We ran DFT (PBEsol) on Cd$_{2}$MnZnTe$_{4}$ in Cm (+1% uniaxial strain along [100]) and found that its cell length a is 14.93 Å, its b is 4.464 Å, its unit-cell parameter c is 7.723 Å, its theoretical density is 5.609 g/cc, its average nearest-neighbour interatomic distance is 2.695 Å and its smallest first-neighbour distance of manganese is 2.679 Å.
When TiTaTe$_{4}$ in P-3m1 is calculated with PBE+D3(BJ), the cell length a is 3.664 Å, the unit-cell parameter c is 12.96 Å, the theoretical density is 8.151 g/cc, the average nearest-neighbour interatomic distance is 2.764 Å, the smallest first-neighbour distance of tellurium is 2.739 Å and the maximum distance from Te to its first-shell neighbors is 2.788 Å.
We ran DFT (PBE) on IrAl$_{2}$ in P4/mmm and found that its cell length a is 4.285 Å, its unit-cell parameter c is 2.817 Å, its theoretical density is 7.902 g/cc and its average nearest-neighbour interatomic distance is 2.564 Å.
When Zn$_{2}$AsI in R-3m is calculated with DFT (PBEsol), the cell length a is 3.888 Å, the unit-cell parameter c is 19.77 Å, the theoretical density is 6.401 g/cc and the average nearest-neighbour interatomic distance is 2.684 Å.
We ran DFT (PBEsol) on ScCu$_{2}$GaO$_{4}$ in P-3m1 and found that its cell length a is 3.092 Å, its unit-cell parameter c is 11.39 Å, its theoretical density is 5.383 g/cc, its average nearest-neighbour interatomic distance is 1.884 Å, its smallest first-neighbour distance of gallium is 2.032 Å and its maximum distance from Ga to its first-shell neighbors is 2.032 Å.
We ran DFT (PBEsol) on ZnTe in P6$_{3}$mc and found that its cell length a is 4.292 Å, its unit-cell parameter c is 21.06 Å, its theoretical density is 5.723 g/cc, its average nearest-neighbour interatomic distance is 2.628 Å, its smallest first-neighbour distance of zinc is 2.626 Å and its maximum distance from Zn to its first-shell neighbors is 2.637 Å. When ZnTe (zincblende, F-43m) is measured, the density is 5.7 g/cm³.
When wurtzite BP is calculated with DFT (PBE), the cell length a is 3.198 Å, the unit-cell parameter c is 5.303 Å, the theoretical density is 2.954 g/cc and the average nearest-neighbour interatomic distance is 1.963 Å. In experiments on BP (sphalerite, F-43m), the density is 2.97 g/cm³ (theoretical (X-ray) density).
When CaHBr in P4/nmm (+1% biaxial strain in the (001) plane) is calculated with PBE+D3(BJ), the cell length a is 3.863 Å, the unit-cell parameter c is 7.616 Å, the theoretical density is 3.536 g/cc, the average nearest-neighbour interatomic distance is 2.543 Å, the smallest first-neighbour distance of calcium is 2.306 Å and the maximum distance from Ca to its first-shell neighbors is 2.306 Å. Experimentally, unstrained CaHBr (PbFCl type, P4/nmm) has a = 3.858, c = 7.911 Å and a density of 3.41 g/cm³.
We ran r2SCAN meta-GGA on AgCuAl in I4mm (at 16 GPa) and found that its cell length a is 3.019 Å, its unit-cell parameter c is 8.535 Å, its theoretical density is 8.471 g/cc and its average nearest-neighbour interatomic distance is 2.514 Å.
When rock-salt NaBr (at 4.5 GPa) is calculated with r2SCAN meta-GGA, the cell length a is 5.658 Å, the theoretical density is 3.774 g/cc, the average nearest-neighbour interatomic distance is 2.829 Å, the smallest first-neighbour distance of sodium is 2.829 Å, the maximum distance from Na to its first-shell neighbors is 2.829 Å and the dilatation ΔV/V is -13.24 %. Experiment gives NaBr (Fm-3m) at ambient pressure a = 5.962 Å. Experiment gives NaBr (cubic, Fm-3m) at ambient pressure a density of 3.203 g/cm³ (298 K).
When WMo$_{3}$O$_{12}$ in Pm (-1.2% biaxial strain in the (001) plane) is calculated with rVV10, the cell length a is 3.860 Å, the b is 3.686 Å, the theoretical density is 5.369 g/cc, the average nearest-neighbour interatomic distance is 1.782 Å, the smallest first-neighbour distance of molybdenum is 1.688 Å and the maximum distance from Mo to its first-shell neighbors is 2.119 Å.
When CaGaGeH in P3m1 is calculated with DFT (PBE), the cell length a is 4.165 Å and the theoretical density is 4.210 g/cc. As measured, it has a = 4.151, c = 4.8 Å (diffraction).
When NdZnSbO in P4/nmm (-1.5% biaxial strain in the (001) plane) is calculated with DFT-LDA, the cell length a is 3.991 Å, the unit-cell parameter c is 9.488 Å, the theoretical density is 7.635 g/cc, the average nearest-neighbour interatomic distance is 2.476 Å, the smallest first-neighbour distance of oxygen is 2.285 Å and the maximum distance from O to its first-shell neighbors is 2.285 Å. When unstrained NdZnSbO (P4/nmm) is measured, a = 4.158, c = 9.45 Å (powder, 293 K, X-ray diffraction).
When Mn$_{6}$Sn$_{4}$C in P6$_{3}$/mmc is calculated with DFT (PBE), the cell length a is 5.394 Å and the unit-cell parameter c is 13.72 Å.
We ran DFT-LDA on Ge$_{5}$Si$_{2}$C in P3m1 and found that its cell length a is 3.755 Å, its unit-cell parameter c is 12.36 Å, its theoretical density is 4.746 g/cc, its average nearest-neighbour interatomic distance is 2.216 Å, its smallest first-neighbour distance of germanium is 2.242 Å and its maximum distance from Ge to its first-shell neighbors is 2.442 Å.
When YAgCr$_{3}$O$_{8}$ in P3m1 is calculated with PBE+U, the cell length a is 5.884 Å and the unit-cell parameter c is 5.350 Å.